| formula | lab value | theory | electron effective mass [mₑ] |
|---|---|---|---|
| CuAu-ordered CuInS₂ | CuInS2 (I-42d): electron mass 0.16 m_e | TASK | 0.16 |